Ca2Ir4InSi3 [P-4m2] was studied in PBEsol, where its compression modulus equals 156 GPa.
Within r2SCAN, the niobium chromium molybdenum boride Nb₄CrMoB₄ [P4/m, no. 83] is found to have a compression modulus of 271 GPa.
the Ce-Rh-Al compound Ce₂Rh₃Al [R-3m, no. 166] was studied in MACE-MPA-0 (machine-learned potential), where its compression modulus equals 124 GPa.
the Mo-Cu compound MoCu₅ [P-62m, no. 189] (in the MoPd₅ lattice) was studied in SevenNet-l3i5 (machine-learned potential), where its compression modulus equals 51 GPa.
AlB2-type manganese diboride [P6/mmm, no. 191] was studied in MACE-MPA-0 (machine-learned potential) (remark: not the ground state; doubtful: it relaxed to a cell whose proportions differ from the given one's by over 8%), where its compression modulus equals 247 GPa. In experiments on MnB2 (P6/mmm), the bulk modulus is 169.9 GPa (powder, X-ray diffraction in a diamond anvil cell).
Within PET-MAD-S 1.6+D3(BJ) (machine-learned potential), gallium vanadate [P1, no. 1] is found to have a compression modulus of 65 GPa.
Zr4Se2TeS5 [Cm] was studied in r²SCAN+rVV10, where its compression modulus equals 32 GPa.
Within SevenNet-l3i5 (machine-learned potential), B2 NiTi [Pm-3m] (at 16 GPa) is found to have a compression modulus of 262 GPa. Experimentally, NiTi (B2, Pm-3m) at ambient pressure has a bulk modulus of 140 GPa.
Within PET-MAD-S 1.6+D3(BJ) (machine-learned potential), C₁₂H₄F₄I₂O₂ [P-1, no. 2] is found to have a compression modulus of 10 GPa.
Within PET-OMat-S (machine-learned potential), NiPtIn3 [P2/m] is found to have a compression modulus of 97 GPa.
LaGeTe3 [P-31m] was studied in MACE-MPA-0+D3(BJ) (machine-learned potential), where its compression modulus equals 28 GPa.
Within SevenNet-0 (machine-learned potential), SrCaPd8Sn4 [I422] is found to have a compression modulus of 107 GPa.
NaLiV2S4 [P-3m1] (on the lattice of NaLiTa2S4) was studied in r2SCAN, where its compression modulus equals 58 GPa.
Within r2SCAN, rhombohedral Al4C3 [R-3m] is found to have a compression modulus of 173 GPa. Experiment gives it a bulk modulus of 233 GPa.
Within EAM (force field), the Co-Pt-Ni compound Co₄Pt₃Ni₃ [P3m1, no. 156] is found to have a compression modulus of 187 GPa.
Within rVV10, hexachlorobenzene (C₆Cl₆) is found to have a compression modulus of 15 GPa. In experiments on C6Cl6 (P21/c), the bulk modulus is 8.4 GPa (experimental value quoted from Vaidya and Kennedy 1971).
Within MACE-MPA-0 (machine-learned potential), the potassium nickel palladium sulfide K₄NiPdS₄ [C2/m, no. 12] is found to have a compression modulus of 34 GPa.
Within MACE-MPA-0 (machine-learned potential), the Ni-In-Bi compound Ni₃In₂Bi [P6₃/mmc, no. 194] is found to have a compression modulus of 90 GPa.
Within PBEsol, the strontium platinum bromide SrPtBr₆ [R-3, no. 148] is found to have a compression modulus of 25 GPa.
Se₄Sr₅Te [I4/m, no. 87] was studied in PBEsol, where its compression modulus equals 43 GPa.
Within MACE-MPA-0 (machine-learned potential), the Ru-Ni-Al compound Ru₂NiAl₄ [R-3m, no. 166] is found to have a compression modulus of 163 GPa.
Within MACE-MPA-0 (machine-learned potential), GeN₈PbSi₄ [Pm, no. 6] is found to have a compression modulus of 141 GPa.
the Fe-Pt compound FePt₃ [R-3m, no. 166] was studied in MACE-MPA-0 (machine-learned potential), where its compression modulus equals 247 GPa.
the titanium cobalt selenide Ti₄CoSe₈ [C2/m, no. 12] was studied in PET-OMat-S (machine-learned potential), where its compression modulus equals 52 GPa.